crystal & space group & system & method & remark & cell volume per atom [Å³ per atom] & experiment \\
\hline
CaMgIn$_2$ & Fm-3m & - & B1WC & - & 24.4 & - \\
FeCr$_2$S$_4$ (iron thiochromite) & C2/m & pressure: 6 GPa & DFT-PBEsol & - & 12.4 & FeCr2S4 (Fd-3m) at ambient pressure: volume 17.85 Å³/atom (diffraction) \\
IrCuAl$_4$ & I422 & - & PET-OMat-S (machine-learned potential) & - & 15.5 & - \\
BaSrMo$_2$O$_8$ & Pm & ε$_{biax}$ = -1.6% in the (100) plane & DFT-HSE06 & - & 16.6 & - \\
CdBe$_4$S$_2$Se$_3$ & Imm2 & uniaxially strained by -1.5% along [010] & DFT (LDA) & - & 17.1 & - \\
CdHg$_3$ZnSe$_5$ & R3m & - & DFT-PBEsol & - & 27.4 & - \\
HfNbC & Pmn2$_1$ & - & r2SCAN+SOC & - & 15.2 & - \\
SC16 aluminium arsenide & - & - & MS1 & - & 21.3 & AlAs (F-43m): volume 22.67 Å³/atom (diffraction) \\
CdHg4Se5 & I-4 & - & Stillinger-Weber (force field) & - & 28.1 & - \\
TiNbSi & P4/nmm & - & optB88-vdW & - & 16.7 & - \\
Li$_2$TlAlSe$_4$ & I-4 & - & DFT-PBEsol & - & 24.8 & - \\
In$_3$GaSbAs$_3$ & Amm2 & - & DFT-PBEsol & - & 28.3 & - \\
LuAl$_2$Si$_2$ & P-3m1 & - & DFT-PBEsol & - & 18.9 & - \\
K2BeGeCl6 & R3 & - & PET-OMat-S (machine-learned potential) & - & 33.3 & - \\
LaAl$_3$C$_3$ & P6$_3$/mmc & - & PET-MAD-S 1.6 (machine-learned potential) & - & 13.4 & - \\
SnGeSi & P3m1 & ε$_{biax}$ = -2% in the (0001) plane & DFT-r2SCAN & - & 24.9 & - \\
PoAlGaS$_4$ & I-4 & - & DFT-r2SCAN & - & 24.8 & - \\
LiO8 & C2 & - & DFT-HSE06 & doubtful: it relaxed to a cell whose proportions differ from the given one's by over 8% & 10.8 & - \\
Zr$_5$Ru & Cmmm & - & PET-OMat-S (machine-learned potential) & - & 21.3 & - \\
Li3TaSSe3 & R3m & - & DFT-r2SCAN & - & 30.0 & - \\
Cs$_2$CaTeS & Ima2 & - & HSE12 & - & 44.4 & - \\
La$_4$Mg$_3$Ga & R-3m & pressure: 3 GPa & BEEF-vdW & - & 28.1 & - \\
Ca$_4$N$_2$ClI & P-6m2 & uniaxially strained by -1% along [11-20] & DFT-r2SCAN & - & 20.7 & - \\
Mo4Al3 & I4/mmm & - & PET-OMat-S (machine-learned potential) & - & 15.5 & - \\
LaCuGa & C2/m & - & DFT-PBEsol & - & 20.5 & - \\
Au$_5$Tl & Cmmm & - & HISS & - & 18.6 & - \\
CdFe$_2$SiP & I4mm & - & vdW-DF2 & - & 15.0 & - \\
Sc$_2$AlN$_3$ & Immm & uniaxially strained by -0.5% along [001] & DFT-PBEsol & - & 10.3 & - \\
SrCaTi$_2$N$_4$ & P4mm & - & DFT-HSE06 & - & 13.9 & - \\
Nb$_3$Cu$_2$ & I4/mmm & - & r2SCAN+D3(BJ)-ATM & - & 15.5 & - \\
ScPdAs & F-43m & - & mBEEF & - & 18.8 & - \\
KLa$_2$NbO$_6$ & C2/m & ε$_{biax}$ = +1% in the (001) plane & DFT-PBEsol & - & 15.6 & - \\